Simulation summary

Calculations on KMgSb (P4/nmm) with r2SCAN+rVV10 yield a formation energy from the elements of -0.74 eV/atom.

Calculations on ZnAlPS (R3m) with r²SCAN yield a formation energy from the elements of -0.87 eV/atom.

Calculations on Ba5Sb4 (Cmce) with diffusion Monte Carlo on cohesion (with LDA's fixed nodes, against r2SCAN) yield a DMC correction to E_coh of -0.13 eV/atom.

With r²SCAN, we obtain for the MgRh2P(110) surface (Pnma) a vacuum work function of 4.38 eV.

With r²SCAN, we obtain for Magnéli phase tetravanadium heptoxide a calculated density of 4.76 g/cm3, an energy above the convex hull of competing phases of -4 meV atom⁻¹, an atomization energy per atom of 6.18 eV/atom and a total DOS at the Fermi energy of 0.34 per eV per atom. Experiment gives V4O7 (P-1) a cohesive energy of 6.0567 eV per atom (triclinic, 0 K).

Calculations on CaAuSb (P63/mmc) with r2SCAN+rVV10 yield a lowest Γ-point optical vibrational wavenumber of -44 cm-1 and an ω_max(Γ) without LO-TO splitting of 214 cm-1.

With r2SCAN+rVV10, we obtain for Cu2HgSiSe2S2 (C2) an incompressibility of 77 GPa.

With r²SCAN, we obtain for quaternary Heusler MnFeCoGa (remark: the magnetic order is undecided) a maximum on-site magnetic moment of 3.17 μB, a saturation magnetisation μ_0M_s of 0.00 T, a modulus of the electron spin polarization P(E_F) of 0.00 % and an energy of the lowest non-ferromagnetic order relative to the ferromagnetic state of -42 meV per magnetic atom. Measurements on it find a saturation moment per atom of 0.8025 μB (5 K, SQUID magnetometry).

With HSE, we obtain for HP-bismuth(III) oxide (P31c) a total magnetic moment per atom of 0.00 μ_B/atom.

Calculations on the ScMgNb(001) surface (P4/nmm) with r²SCAN yield a vacuum work function of 3.37 eV.

Calculations on CuZn2AlSe4 (Cm) with r²SCAN yield a calculated density of 5.02 g/cm3, an energy above the convex hull of competing phases of 27 meV atom⁻¹ and an atomization energy per atom of 3.34 eV/atom.

Calculations on MnNi4Al3 (R-3m) with r²SCAN yield a V/N of 11.8 A^3/atom.

Calculations on the (110) surface of half-Heusler LiInSn (F-43m) with r²SCAN yield a vacuum work function of 4.29 eV.

With HSE06, without spin-orbit coupling, we obtain for wurtzite boron phosphide a calculated energy gap of the cell's light-absorbing material of 1.70 eV. When BP (adamantine, F-43m) is measured, the band gap is 2.0 eV (300 K).

With r2SCAN+DMFT at 600 K with a fixed double counting, we obtain for Mn3Fe4 (I4/mmm) a magnetic-ion contribution to the states at the poorer edge of the DMFT gap (0 if there is no gap or a wide band sets it) of 0.00 %.

Calculations on the Mg2Ni7(021) surface (C2/m) with r²SCAN yield an E_surf of 1.96 J/m2.

With the RPA on the volume (on r2SCAN's orbitals), we obtain for indium vanadate-V an equilibrium volume V_0 within the random phase approximation (RPA) of 10.99 A^3/atom. As measured, InVO4 (Cmcm) has a volume of 13.53 Å³/atom (diffraction).

Calculations on LiCrVO4 (Imma) with HSE yield a total magnetic moment per atom of 0.00 μ_B/atom.

With r²SCAN, we obtain for BiCu3O6 (Cmmm) a total magnetic moment per atom of 0.40 μ_B/atom.

Calculations on the Ta4Mn3Os(112) surface (Pmmm) (no spin) with r²SCAN yield a vacuum work function of 4.75 eV.

With HSE, we obtain for Mn3Se2S4 (Pbca) a total magnetic moment per atom of 0.00 μ_B/atom.

Calculations on Rb2LiFeF6 (Fm-3m) with r2SCAN+U yield a V/N of 13.8 A^3/atom. Measurements on Rb2LiFeF6 (R-3m) find a volume of 14.37 Å³/atom (diffraction).

With HSE, we obtain for Ga4SnSb2Se (I-42m) a calculated direct band gap of 0.67 eV and a calculated band-gap energy (incl. SOC) of 0.53 eV.

With r²SCAN, we obtain for the NaMn3V4O12(110) surface (Im-3) an E_surf of 1.25 J/m2.